Q: What does DFT (r2SCAN) give for LiCr₂AlSi₂ in P4mm, No. 99?
A: The largest atom-resolved magnetic moment is 2.46 μB, the net magnetization is 0.00 T, the abs((N_↑ − N_↓)/(N_↑ + N_↓)) at EF is 0.00 % and the energy change from FM to the most stable non-FM ordering is -140 meV per magnetic atom.

Q: What does hybrid DFT (HSE06) give for LaNdAcMnPO₃Te in R-3m, No. 166 (remark: 4f moments left out)?
A: The largest atom-resolved magnetic moment is 4.22 μB, the net magnetization is 0.00 T and the energy change from FM to the most stable non-FM ordering is -231 meV per magnetic atom.

Q: What does hybrid DFT (HSE06) give for MgVO₂ in R-3m, No. 166?
A: The largest atom-resolved magnetic moment is 2.17 μB, the net magnetization is 0.00 T and the energy change from FM to the most stable non-FM ordering is -271 meV per magnetic atom.

Task: estimate the DFT (r2SCAN) result for NbMn₂C₂ in R-3m, No. 166.
Answer: largest atom-resolved magnetic moment 2.39 μB, net magnetization 1.03 T and abs((N_↑ − N_↓)/(N_↑ + N_↓)) at EF 11 %

Q: What does DFT (r2SCAN) give for MgTa₂Mn in P4/mmm, No. 123?
A: The largest atom-resolved magnetic moment is 3.36 μB, the net magnetization is 0.00 T, the abs((N_↑ − N_↓)/(N_↑ + N_↓)) at EF is 0.00 % and the energy change from FM to the most stable non-FM ordering is -24 meV per magnetic atom.

Q: What does r2SCAN+U give for KBaLaTi₂ReO₉ in P3m1, No. 156?
A: The largest atom-resolved magnetic moment is 1.17 μB, the net magnetization is 0.00 T and the energy change from FM to the most stable non-FM ordering is -141.2 meV per magnetic atom.

Task: estimate the DFT (r2SCAN) result for MoMnAl₂Ge₂ in C2, No. 5.
Answer: largest atom-resolved magnetic moment 2.81 μB, net magnetization 0.00 T, abs((N_↑ − N_↓)/(N_↑ + N_↓)) at EF 0.00 % and energy change from FM to the most stable non-FM ordering -55 meV per magnetic atom

Task: estimate the DFT (r2SCAN) result for FeAl2 in Fddd.
Answer: largest atom-resolved magnetic moment 1.72 μB, net magnetization 0.42 T, abs((N_↑ − N_↓)/(N_↑ + N_↓)) at EF 32 % and energy change from FM to the most stable non-FM ordering 11 meV per magnetic atom

Task: estimate the r2SCAN+rVV10 result for AgCuSF₆ in P1, No. 1.
Answer: largest atom-resolved magnetic moment 0.74 μB, net magnetization 0.00 T and energy change from FM to the most stable non-FM ordering -38 meV per magnetic atom

Task: estimate the DFT (r2SCAN) result for NiMnTi₂N₄ in P4/mmm, No. 123.
Answer: largest atom-resolved magnetic moment 3.38 μB, net magnetization 0.00 T, abs((N_↑ − N_↓)/(N_↑ + N_↓)) at EF 0.00 % and energy change from FM to the most stable non-FM ordering -148 meV per magnetic atom

Q: What does r2SCAN+rVV10 give for Ta2Te5 in P63/mmc (remark: the magnetic order is undecided)?
A: The largest atom-resolved magnetic moment is 0.28 μB, the net magnetization is 0.06 T, the abs((N_↑ − N_↓)/(N_↑ + N_↓)) at EF is 18 % and the energy change from FM to the most stable non-FM ordering is 0.0 meV per magnetic atom.

Q: What does DFT (r2SCAN) give for Rh₂MnAl in P4/mmm, No. 123?
A: The largest atom-resolved magnetic moment is 3.97 μB, the net magnetization is 0.00 T, the abs((N_↑ − N_↓)/(N_↑ + N_↓)) at EF is 0.00 % and the energy change from FM to the most stable non-FM ordering is -21 meV per magnetic atom.

Q: What does DFT (r2SCAN) give for NaSr₂Mn₂As₃ in Cmcm, No. 63?
A: The largest atom-resolved magnetic moment is 4.06 μB, the net magnetization is 0.00 T and the energy change from FM to the most stable non-FM ordering is -235.8 meV per magnetic atom.

Q: What does DFT (r2SCAN) give for MgVMo₃N₆ in P6₃22, No. 182 (remark: the magnetic order is undecided)?
A: The largest atom-resolved magnetic moment is 0.92 μB, the net magnetization is 0.00 T and the abs((N_↑ − N_↓)/(N_↑ + N_↓)) at EF is 0.00 %.

Q: What does DFT (r2SCAN) give for Mn₂FeS₃ in I-4m2, No. 119?
A: The largest atom-resolved magnetic moment is 4.10 μB, the net magnetization is 0.00 T and the energy change from FM to the most stable non-FM ordering is -220 meV per magnetic atom.

Q: What does DFT (r2SCAN) give for CoPd₇S₂ in P1, No. 1?
A: The largest atom-resolved magnetic moment is 1.90 μB, the net magnetization is 0.00 T, the abs((N_↑ − N_↓)/(N_↑ + N_↓)) at EF is 0.00 % and the energy change from FM to the most stable non-FM ordering is -15 meV per magnetic atom.

Task: estimate the DFT (r2SCAN) result for CaV4CoInSi in Cmcm (remark: the magnetic order is undecided).
Answer: largest atom-resolved magnetic moment 1.68 μB, net magnetization 0.03 T and abs((N_↑ − N_↓)/(N_↑ + N_↓)) at EF 3 %

Task: estimate the r2SCAN+rVV10 result for CuMgCrTe₃ in P2₁/m, No. 11 (remark: the magnetic order is undecided).
Answer: largest atom-resolved magnetic moment 3.26 μB, net magnetization 0.24 T, abs((N_↑ − N_↓)/(N_↑ + N_↓)) at EF 80 % and energy change from FM to the most stable non-FM ordering 0.0 meV per magnetic atom

Task: estimate the DFT (r2SCAN) result for VNiC in P-3, No. 147 (remark: the magnetic order is undecided).
Answer: largest atom-resolved magnetic moment 0.86 μB, net magnetization 0.24 T, abs((N_↑ − N_↓)/(N_↑ + N_↓)) at EF 28 % and energy change from FM to the most stable non-FM ordering 0.0 meV per magnetic atom

Task: estimate the DFT (r2SCAN) result for Rb₂N₂Cl in Pmmm, No. 47.
Answer: largest atom-resolved magnetic moment 0.15 μB, net magnetization 0.00 T and energy change from FM to the most stable non-FM ordering -5.2 meV per magnetic atom

Q: What does DFT (r2SCAN) give for Au₂RuMoO₆ in P3, No. 143 (remark: the magnetic order is undecided)?
A: The largest atom-resolved magnetic moment is 1.33 μB, the net magnetization is 0.05 T, the abs((N_↑ − N_↓)/(N_↑ + N_↓)) at EF is 11 % and the energy change from FM to the most stable non-FM ordering is -79 meV per magnetic atom.

Task: estimate the r2SCAN+U result for HgFeMoO₄ in I-4m2, No. 119.
Answer: largest atom-resolved magnetic moment 3.34 μB, net magnetization 0.00 T and energy change from FM to the most stable non-FM ordering -6 meV per magnetic atom

Task: estimate the DFT (r2SCAN) result for Ta₂MoFe₆ in P-6m2, No. 187.
Answer: largest atom-resolved magnetic moment 2.68 μB, net magnetization 1.39 T, abs((N_↑ − N_↓)/(N_↑ + N_↓)) at EF 23 % and energy change from FM to the most stable non-FM ordering 10 meV per magnetic atom

Task: estimate the r2SCAN+rVV10 result for Nb₂Te₅ in Cmcm, No. 63 (remark: the magnetic order is undecided).
Answer: largest atom-resolved magnetic moment 0.49 μB, net magnetization 0.00 T, abs((N_↑ − N_↓)/(N_↑ + N_↓)) at EF 0.00 % and energy change from FM to the most stable non-FM ordering -2 meV per magnetic atom

Task: estimate the r2SCAN+U result for Cu₃NiO₄ in P-1, No. 2.
Answer: largest atom-resolved magnetic moment 1.64 μB, net magnetization 0.00 T and energy change from FM to the most stable non-FM ordering -41 meV per magnetic atom

Q: What does DFT (r2SCAN) give for Li₂CoPt₆Ga₃ in I4/mmm, No. 139?
A: The largest atom-resolved magnetic moment is 2.08 μB, the net magnetization is 0.17 T, the abs((N_↑ − N_↓)/(N_↑ + N_↓)) at EF is 21 % and the energy change from FM to the most stable non-FM ordering is 39 meV per magnetic atom.

Q: What does DFT (r2SCAN) give for ScNbFe₃Al in R3m, No. 160?
A: The largest atom-resolved magnetic moment is 2.36 μB, the net magnetization is 0.00 T and the abs((N_↑ − N_↓)/(N_↑ + N_↓)) at EF is 0.00 %.

Task: estimate the r2SCAN+rVV10 result for FeScGeSe₅ in P-1, No. 2.
Answer: largest atom-resolved magnetic moment 3.50 μB, net magnetization 0.00 T and energy change from FM to the most stable non-FM ordering -101 meV per magnetic atom

Q: What does hybrid DFT (HSE06) give for AgCo(SeO₃)₂ in P2₁/c, No. 14?
A: The largest atom-resolved magnetic moment is 3.09 μB and the net magnetization is 0.35 T.

Task: estimate the DFT (r2SCAN) result for Fe4Co in I4/mmm.
Answer: largest atom-resolved magnetic moment 2.90 μB, net magnetization 2.51 T, abs((N_↑ − N_↓)/(N_↑ + N_↓)) at EF 39 % and energy change from FM to the most stable non-FM ordering 151 meV per magnetic atom

Task: estimate the r2SCAN+U result for Ni₅SnO₄(BO₃)₂ in Pnma, No. 62.
Answer: largest atom-resolved magnetic moment 1.70 μB, net magnetization 0.00 T and energy change from FM to the most stable non-FM ordering -16 meV per magnetic atom

Task: estimate the r2SCAN+U result for 1T-MnO₂.
Answer: largest atom-resolved magnetic moment 2.71 μB, net magnetization 1.05 T and energy change from FM to the most stable non-FM ordering 0.6 meV per magnetic atom
As measured, MnO2 (rutile, P42/mnm) has an ordered moment of 2.34 μB (for Mn, neutron scattering).